Computed values

| crystal | space group | case | theory | remark | result |
|---|---|---|---|---|---|
| LiZr2N3 | Cmcm | - | r2SCAN | - | net spin moment 0.0 μ_B/atom |
| Hf36CSe18 | P3m1 | no spin | r2SCAN | - | V/N 21 A^3/atom |
| TbSnO$_{3}$Cl | No. 12 | - | r2SCAN | 4f moments left out | net spin moment 0.0 μ_B/atom |
| TiNi6Zn5 | Cmmm | (310) surface, no spin | r2SCAN | - | surface energy per unit area 1.9 J/m² |
| manganotapiolite (manganese tantalate) | - | - | HSE06 | - | calculated energy gap 3.3 eV |
| β-zinc diphosphide | - | (100)-oriented surface | r²SCAN+rVV10 | - | electron affinity (semilocal DFT) 3.59 eV; ionization potential (semilocal DFT) 4.54 eV |
| SrMg2O3 | Immm | interstitial Au | the study of a defect (r²SCAN, against HSE06's band edges) | - | ΔH$_{f}$ of the defect at E$_{F}$ = E$_{VBM}$ + E$_{g}$/2 in its most favorable growth limit 4.06 eV; interstitial formation energy at mid-gap (elemental reference) 4.06 eV |
| PbMn24Si7O32F16 | Cm | - | r²SCAN+U | - | E$_{f}$ -2.6 eV/atom |
| Ag$_{16}$Be$_{7}$CrGe$_{8}$S$_{32}$ | No. 82 | - | r²SCANh | - | E$_{f}$ -0.5 eV/atom |
| Nb2Si | I4/mcm | - | r2SCAN | - | G 107 GPa; Young's modulus 273 GPa |
| calcium aluminum vanadium oxide Ca$_{2}$AlVO$_{5}$ | No. 46 | - | r2SCAN | - | crystal density 3.69 g/cm^3; signed distance to the hull of all other phases (positive above) -11 meV per atom; energy of cohesion 6.09 eV/atom |
| gadolinium fluoride (GdF$_{3}$) | No. 225 | - | an estimate of Ce³⁺'s light (r²SCAN+U ΔSCF and a learned potential's force constants, scaled to measurement) | in a strongly distorted host | estimated Ce³⁺ 5d→4f emission energy 4.91 eV |
| Ga$_{10}$Ge$_{2}$O$_{19}$ | No. 1 | - | DD-r²SCANH with spin-orbit coupling | - | calculated energy gap 5.5 eV |
| Cd4Se3S | Pmn21 | (120) surface | r²SCAN+rVV10 | - | surface energy per unit area 0.5 J/m² |
| Li2MgSiSe4 | Pmn21 | - | HSE06 | - | calculated energy gap 3.5 eV |
| monoclinic tantalum ditelluride | No. 12 | - | r²SCAN+D4 | - | net spin moment 0.0 μ_B/atom |
| ordered Ga$_{0.125}$Al$_{0.875}$N | No. 8 | Cd substituting for Ga | the study of a defect (r²SCAN, against HSE06's band edges, with one trapped carrier's self-interaction removed) | - | ΔH$_{f}$ of the defect at E$_{F}$ = E$_{VBM}$ + E$_{g}$/2 in its most favorable growth limit 2.96 eV |
| chalcopyrite BeSiAs$_{2}$ | - | - | RPA on RPBE's orbitals, for r²SCAN's lowest face | - | surface energy in the random phase approximation 1.18 J/m² |
| GeV2O6 | P-1 | - | r²SCAN+U | - | crystal density 4.83 g/cm^3; signed distance to the hull of all other phases (positive above) 61 meV per atom |
| scandium iridium oxide Sc$_{3}$IrO$_{6}$ | No. 148 | - | r2SCAN | - | hole effective mass in the heaviest direction 4.69 m_e; splitting between the top two valence bands at the VBM 0.05 eV; smallest energy separation to the next band among states near the valence band maximum 0.00 eV; magnitude of the exchange splitting of the valence band edge 0.00 eV |
| intermetallic FePd$_{7}$ | No. 139 | (116)-oriented surface | r2SCAN | - | electron work function 4.9 eV |
| calcium nickel phosphide Ca$_{2}$Ni$_{7}$P$_{4}$ | No. 31 | (130)-oriented surface | the study of adsorption in HSE06 (starting from r²SCAN's structures) | - | ΔE$_{ads}$(COOH) at the HSE06 level -1.86 eV; COOH adsorption energy minus HCOO adsorption energy with the HSE06 hybrid functional 0.49 eV; ΔE$_{ads}$(HCOO) at the HSE06 level -2.35 eV |
| magnesium cadmium telluride MgCd$_{2}$Te$_{3}$ | No. 119 | neutral vacant Te site, Te-rich regime | r²SCAN+rVV10 | - | formation energy 2.9 eV |
| Ga4Al2O9 | C2/m | - | r2SCAN | - | E$_{f}$ -2.5 eV/atom |